Simulation summary

We ran rev-vdW-DF2//r2SCAN+rVV10 on the reaction O-H* + HfCp(NMe2)3 → O-Hf(C5H5)(NMe2)2* + HNMe2 (HfCp(NMe2)3 = (cyclopentadienyl)tris(dimethylamido)hafnium) at a full inhibitor layer of 1,2,4-triazole (bound by triazole + OH* → C2H2N3* + H2O; 3.4 per nm²) on amorphous SiO₂ surface bearing 4.1 OH groups per nm² (cell footprint 1.45 nm²) (remark: not checked against measurements; a spectator ligand has slipped on or left its metal; one patch of a glass that a learned potential made; the slab has a lower form) and found that its energy change of reaction from isolated reactants to adsorbed products is 0.35 eV.
When slip by 1/2[1-10] on (111) in GaSb (space group F-43m) (in the shuffle set, under 2% tensile biaxial strain in the plane) is calculated with r2SCAN meta-GGA (remark: not checked against measurements), the γ_usf, relaxed parallel as well as perpendicular to the slip plane is 1009 mJ/m² and the fractional slip displacement at the energy maximum, with lateral as well as normal relaxation is 0.5.
When the reaction CH3OH* → CH2OH* + H* on Al/Co-terminated CoAl(110) is calculated with rev-vdW-DF2 (remark: this method missed its lab check), the activation energy (Ea) relative to the adsorbed reactant state is 0.62 eV and the transition-state energy referenced to the vapor-phase reactant is 0.01 eV.
We ran ωB97M-V/SMD//B3LYP-D4 on the first intermediate in the aqueous cleavage of the Y-O bond of Y(OH)2(H2O)-OY(OH)2(H2O) (a cluster model of Y2O3) by H2O2 (keeping its O-O bond) (3 further explicit waters, etchant at 1 mol/L, a path on which the metal first binds the new group; at this point: with the bond whole and a new group other than water on the metal) and found that its Y-O Wiberg bond order (bond to the leaving group) is 0.44, its IAO-derived charge of the yttrium center is 1.46 e and its partial charge on the leaving oxygen from intrinsic atomic orbital analysis is -0.85 e.
We ran DD-PBE0 on HSE06 geometries on Ti in an interstitial position in β-silicon nitride (charge 0, spin 1, about Ci symmetry, nucleus: Ti with 6 N at 2.44 to 2.46 Å and 6 Si at 2.71 to 2.81 Å, part of the defect and with the most spin) (remark: transition-metal guests' couplings missed their lab check; this charge is never the stable one; the orbital term is left out, and may be large) and found that its ⁴⁷Ti anisotropic hyperfine coupling b (A∥ = a + 2b) is 3.74 MHz.
We ran r2SCAN+rVV10 on the reaction O-[C3H9Si]* + Hf(NMe2)4 → O-Hf(NMe2)3* + [C3H9Si]NMe2 (Hf(NMe2)4 = tetrakis(dimethylamido)hafnium) at a full inhibitor layer of (diethylamino)trimethylsilane (bound by SiMe3(NEt2) + H* → SiC3H9* + C4H11N; 2.5 per nm²) on amorphous HfO₂ surface bearing 6.7 OH groups per nm² (cell footprint 1.19 nm²) (remark: not checked against measurements; an unconfirmed saddle; one patch of a glass that a learned potential made; other bonds change too) and found that its transition-state level, with the zero of energy at the separated reactants is 0.84 eV and its Ea from the adsorbed state is 1.73 eV.
We ran ωB97X-D3(BJ) on gaseous W(NtBu)2(NMe2)⁺ (singlet, cation of: bis(tert-butylimido)(dimethylamido)tungsten) and found that its shortest distance from the central tungsten atom to a ligand nitrogen atom is 1.731 Å, its max. central atom-ligand distance d(W-N) is 1.911 Å, its smallest ∠(N–W–N) is 105 ° and its widest N–W–N angle is 111 °.
We ran RPBE//rev-vdW-DF2 on the reaction SiHBr2* → SiBr2* + H* on Si-terminated ZrSi2(021) (axes c < a < b) (remark: not checked against measurements) and found that its reaction energy with each species adsorbed separately is -0.40 eV.
When a 5-layer stack of BN in Ab Ca Ac Ba Ab stacking (registry given bottom first, anions in caps) is calculated with optB86b-vdW (remark: not checked against measurements), the interlayer gap d between layers 1 and 2 from the bottom, measured between facing atomic planes is 3.255 Å, the interlayer gap d between layers 2 and 3 from the bottom, measured between facing atomic planes is 3.263 Å, the interlayer gap d between layers 3 and 4 from the bottom, measured between facing atomic planes is 3.248 Å and the interlayer gap d between layers 4 and 5 from the bottom, measured between facing atomic planes is 3.271 Å.
When Mo in an interstitial position in zinc-blende cadmium sulphide (space group F-43m) is calculated with HSE06 hybrid DFT, the nearest-neighbour distance dNN of Mo (neighbour: S), charge +4 is 2.31 Å, the nearest-neighbour distance dNN of Mo (neighbour: S), charge +3 is 2.63 Å, the nearest-neighbour distance dNN of Mo (neighbour: S), charge +2 is 2.61 Å and the nearest-neighbour distance dNN of Mo (neighbour: S), charge +1 is 2.49 Å.
When the reaction Mg* + 2 F* + HNMe2(g) → Mg vacancy + MgF(NMe2)(g) + HF(g) at a top Mg atom (originally bonded to 5 F) on MgF₂ (110) (simulation cell with a 1.58 nm² cross-section parallel to the surface) is calculated with ωB97M-V//r2SCAN+rVV10 (remark: r2SCAN+rVV10 missed its lab check on which materials etch), the energy of the overall reaction per atom removed is 7.38 eV.
When As-site C in gallium arsenide (GaAs) (best-case growth conditions for incorporation, μ_C = 0 eV and μ_As = -0.9 eV with the elemental standard states as zero) is calculated with r2SCAN with HSE06 band edges (remark: not checked against measurements), the defect formation energy of the -1 charge state for EF at the valence band edge is 2.21 eV and the E_form (EF at midgap) is 1.53 eV.
We ran r2SCAN+rVV10 on the etch step *MoO + *F → MoOF(g) (the Mo is an adatom, and takes F from the terrace) on Mo(110) with 3.6 F/nm² on the terrace (simulation cell with a 1.12 nm² cross-section parallel to the surface) and found that its ΔZPE‡ is -0.01 eV.
We ran DFT (PBEsol) on Pᵢ migration in magnesium oxide (MgO) (path: the lowest for long-range travel, charge +3) (remark: not checked against measurements) and found that its activation energy for migration is 1.65 eV.
We ran rev-vdW-DF2 on the Si-terminated (112) slab of tetragonal WSi₂ with W substituted at one Si site 0.5 Å below the surface and found that its h_W above the clean-surface top atomic plane is -0.06 Å, its W offset from the lattice site is 0.51 Å, its nearest W–Si separation is 2.45 Å, its shortest distance from the W atom to another W atom is 2.66 Å, its AIM atomic charge q_W is 0.07 e and its maximal displacement magnitude among host atoms is 0.38 Å.
When vanadium on Hf's site in free-standing monolayer 1T-HfSe2 is calculated with rev-vdW-DF2 (remark: depends on the cell's size; a lower bound, as the guest's own compounds aren't counted; not checked against measurements), the neutral dopant formation energy in Hf-rich conditions with bcc V as the dopant reference is 2.60 eV and the neutral dopant formation energy in Se-rich conditions with bcc V as the dopant reference is -1.22 eV.
We ran PBE0-D3(BJ)/SMD//B3LYP-D4 on the ethylenediamine-assisted hydrolysis of the Si–Si bond in the silicon cluster model Si(SiH₃)(OH)₂-SiH₃ in aqueous solution (explicit solvation by 3 further H2O, 1 mol dm⁻³ etchant, by an associative mechanism) (remark: this method missed its lab check; the change with temperature is unreliable) and found that its log10(k_Eyring/s⁻¹) per bond at 80 °C with 1 mol/L etchant is 3.7.
We ran HSE06 hybrid DFT on C-site Cl complexed with a missing Si atom in 4H-silicon carbide (4H polytype, charge +2, spin 3/2, on the hexagonal site of Si and the quasi-cubic site of C, about Cs symmetry, nucleus: Si with 4 C at 1.84 to 1.90 Å, 1.84 Å from the atom with the most spin) (remark: a state with opposed spins is lower; the ground state is unsure; the isotropic part lacks core polarization) and found that its ²⁹Si isotropic hyperfine coupling constant is 11.8 MHz and its anisotropic part b of the silicon-29 hyperfine interaction (where A∥ = a + 2b) is 0.29 MHz.
When an isolated Rh adatom at an Zn-alloyed B-type step edge on Rh(111) (Zn in alternate edge sites) is calculated with transition-state theory on PBEsol (remark: the same calculation in r2SCAN+rVV10 missed its lab check on barriers; the adatom is metastable, as it's lower once it enters or rearranges the surface; the added element's arrangement is assumed), the hop frequency per pathway for crossing the descending step at 25 °C is 1.3e-05 s⁻¹, the hop frequency per pathway for crossing the descending step at 100 °C is 0.036 s⁻¹, the hop frequency per pathway for crossing the descending step at 250 °C is 310 s⁻¹ and the hop frequency per pathway for crossing the descending step at 400 °C is 46000 s⁻¹.
We ran LAK on r2SCAN geometries on an O atom (bonded to 2 In and 1 Zn; 3.22 Å from the defect) at interstitial H (charge -1; as H on metal; nearest metals In at 1.8 Å, Zn at 2.0 Å, Zn at 2.5 Å, Ga at 3.2 Å and Zn at 3.2 Å) in amorphous InGaZnO₄ generated with a cooling rate of 270 K/ps (remark: such values missed their lab check; a learned potential made the glass; usually not the lowest form at this charge; includes a lasting rearrangement of the glass) and found that its ¹⁷O NMR quadrupolar coupling parameter C_Q is 4.08 MHz.
When Sc(C2H5)I2 adsorbed on Al/Sc-terminated Al3Sc(111) is calculated with rev-vdW-DF2 (remark: this method missed its lab check), the formation energy w.r.t. Sc(s) + CH₄(g) + HI(g) + H₂(g) is -4.29 eV.
When monoclinic ZrO₂, space group P21/c, with Y on 6.25% and Nb on 6.25% of cation sites (zero stress, one Zr₂₈Y₂Nb₂O₆₄ special quasirandom structure (SQS)) is calculated with DFT (PBEsol) (remark: not checked against measurements), the ΔE relative to the polar Pca2_1 phase is -46.0 meV per formula unit.
When a C atom (bonded to 3 H and Al; one of 2 alike) of intact adsorbed AlMe2Cl on Si(100)-(2×1) with every dimer capped by one NH₂ and one H, the NH₂ groups aligned on one side of the row (adsorption density 0.85 nm⁻²) is calculated with r2SCAN ΔSCF on r2SCAN+rVV10 geometries (remark: its lab check passed, but had no case like this), the C 1s core ionization energy (relative to the vacuum level of the surface with no adsorbate, calibrated using one experimental peak) is 287.59 eV.
We ran B2GP-PLYP-D3(BJ)//ωB97X-D3(BJ) on the gas-phase dissociative ionization e⁻ + HfCp2H → HfCpH⁺ + Cp + 2 e⁻ (remark: not checked against measurements) and found that its thermochemical reaction threshold ΔE(0 K) is 11.22 eV.
We ran r2SCAN+rVV10 on HfCl4 adsorbed on a full inhibitor layer of butanethiol (bound by BuSH → C4H9S* + H*; 5.1 per nm²), less one molecule per cell, on bare C54-TiSi2(001) (1.57 nm² cell) (remark: not checked against measurements; includes a rearrangement of the surface; it binds more strongly between the inhibitors; the slab has a lower form) and found that its ΔE_ads for the molecularly adsorbed state (negative = stable) is -0.40 eV.
When the reaction Si2H6(g) → SiH3* + SiH3* (dissociative adsorption; SiH3 goes to the Ge atom and SiH3 to the Sn atom) at the two atoms of one dimer (bare Ge and bare Sn) on H/Ge(001)-(2×1), H-covered everywhere but the reaction site (cell cross-section 2.56 nm² parallel to the surface) is calculated with HSE06-D3(BJ)//r2SCAN+rVV10 (remark: r2SCAN+rVV10 missed its lab check on barriers), the activation barrier from the adsorbed state is 0.32 eV, the ΔE‡ measured from the infinitely separated reactants is -0.30 eV, the Ea,rev is 1.68 eV and the overall reaction barrier, maximum energy rise from any state to a subsequent state is 0.32 eV.
When a 4-layer stack of H-MoTe2 in AbA BcB CbC AcA stacking (registry given bottom first, anions in caps) is calculated with r2SCAN+rVV10, the lattice constant set equal to that of the freestanding monolayer is 3.536 Å.
We ran harmonic transition-state theory on optB88-vdW//rev-vdW-DF2 on the reaction Mo(NH2)F5* → Mo(HF)(NH)F4* on Mo/N-terminated β-Mo2N(001) (remark: the same calculation in rev-vdW-DF2 missed its lab check on barriers; only an estimate, as no saddle converged; further bonds break past the saddle) and found that its 200 °C forward rate constant, log10(k/s⁻¹) is 1.4, its 300 °C forward rate constant, log10(k/s⁻¹) is 3.6 and its 400 °C forward rate constant, log10(k/s⁻¹) is 5.2.
When ditantalum nitride (Ta₂N) (space group P-31m) is calculated with r2SCAN+rVV10 on rescaled r2SCAN geometries, the formation energy from the elements is -1.06 eV atom⁻¹. When it is measured, the formation enthalpy is -270.7 kJ/mol, or -0.9352 eV/atom (298.15 K, combustion bomb calorimetry).
When Al-site Bi in α-aluminum oxide (space group R-3c) (neutral point defects, number density 1·10²⁰ cm⁻³) is calculated with PBEsol (partly with r2SCAN force constants) + T-matrix and Boltzmann transport (remark: the same calculation in r2SCAN missed its lab check), the mean rate of pure mass-difference scattering of phonons by defects at 2 THz is 7.6 ns⁻¹, the mean rate of pure mass-difference scattering of phonons by defects at 3 THz is 190 ns⁻¹, the mean rate of pure mass-difference scattering of phonons by defects at 4 THz is 400 ns⁻¹, the mean rate of pure mass-difference scattering of phonons by defects at 6 THz is 69 ns⁻¹, the mean rate of pure mass-difference scattering of phonons by defects at 8 THz is 65 ns⁻¹ and the mean rate of pure mass-difference scattering of phonons by defects at 12 THz is 39 ns⁻¹.
We ran rev-vdW-DF2 on the in-layer Cr interstitial defect in free-standing ML 2H-MoS₂ (remark: the same atoms are lower as another defect; its spin or shape changed in this method; not checked against measurements) and found that its binding energy of the free neutral atom to the sheet (positive if bound) is 0.61 eV.
When an O atom (bonded to 3 Ti at 2.19 to 2.21 Å and 2 Zr at 2.32 to 2.39 Å; 3.0 Å from the defect's centre; 1.4 Å outside the electrode's outer plane that the polarization points away from) at C on O's site (1.4 Å outside the electrode's outer plane that the polarization points away from) in a stack of o-Hf₀.₅Zr₀.₅O₂ layer with TiN(111) contacts on both sides and a surplus of 5.6 O atoms per nm² is calculated with r2SCAN meta-GGA (remark: one small model of the interface; the oxide has a head-to-head domain wall), the ground-state Bader charge of O is -1.43 e.